Task: estimate the derived from the RPA on formation and cohesion (on r²SCAN's orbitals) result for rhombohedral Sc3Li2AsS4 (R-3m).
Answer: heat of formation per weight by the RPA 5.211 kJ/g

Task: estimate the diffusion Monte Carlo on cohesion (with LDA's fixed nodes) result for BeAlAsTe (R3m).
Answer: cohesive energy by diffusion Monte Carlo 3.60 eV per atom

Task: estimate the DFT (r2SCAN) result for hexagonal MoBaO3 (P63/mmc).
Answer: formation energy -2.62 eV per atom
Experiment gives MoBaO3 (cubic perovskite, Pm-3m) a formation enthalpy of -1228 kJ/mol (powder, 298.15 K, oxygen bomb calorimetry).

Task: estimate the DFT (r2SCAN) result for triclinic Cu11O16As2 (P-1).
Answer: density 5.86 g/cm³, energy above competing phases 39 meV/atom and cohesive energy 4.11 eV/atom

Q: What does DFT (r2SCAN) give for Li2Ti2VN5 (Cc)?
A: The formation energy is -1.34 eV per atom.

Q: What does r²SCAN+rVV10 give for triclinic GaCuGeP3 (P-1)?
A: The volume is 18.7 Å³ per atom.

Task: estimate the DFT (r2SCAN) result for tetragonal Cu4Pd (P42/m).
Answer: net magnetic moment 0.00 μB per atom

Q: What does r²SCAN+U+rVV10 give for Cu3FeGaRh3O9 (P3m1)?
A: The gain of a non-collinear order with the crystal held is 0.0 meV per magnetic atom.

Task: estimate the rev-vdW-DF2 result for tetragonal molybdenum disulfide (P42/nmc).
Answer: volume 23.3 Å³ per atom
When MoS2 (R3m) is measured, the volume is 17.73 Å³/atom (diffraction).

Task: estimate the DFT (r2SCAN) result for a (10-10) slab of hexagonal Zn2Sc (P63/mmc).
Answer: work function 3.46 eV

Task: estimate the DFT (r2SCAN) result for monoclinic Sc3B4C (C2/m).
Answer: computed band gap 0.00 eV

Q: What does r²SCAN+rVV10 give for triclinic InNi2Sb3 (P1)?
A: The density is 7.25 g/cm³, the energy above competing phases is 55 meV/atom, the cohesive energy is 3.67 eV/atom and the states at Fermi level is 0.32 per eV per atom.

Q: What does DFT (r2SCAN) give for ThPt3 (Pm-3m)?
A: The volume is 18.8 Å³ per atom.

Q: What does DFT (r2SCAN) give for a (013) slab of monoclinic MgSi (P21/m)?
A: The work function is 4.25 eV.

Q: What does DFT (r2SCAN) give for monoclinic FeSrBa2N3 (C2/m)?
A: The largest atomic moment is 3.17 μB, the magnetisation is 0.00 T and the lead of parallel spins over the best other order is -350 meV per magnetic atom.

Q: What does DFT (r2SCAN) give for rhombohedral Ru2Co (R-3m) (remark: the magnetic order is undecided)?
A: The net magnetic moment is 0.62 μB per atom.